DFT results

r2SCAN+rVV10 predicts that hexagonal WS$_{2}$ (biaxially strained by -1.5% in the (0001) plane) (remark: without LO-TO splitting) has a highest-frequency Γ mode without LO–TO splitting of 450 cm-1. When unstrained WS2 (P63/mmc) is measured, the highest zone-centre phonon is 438.3 cm⁻¹ (powder, 300 K, infrared reflectance).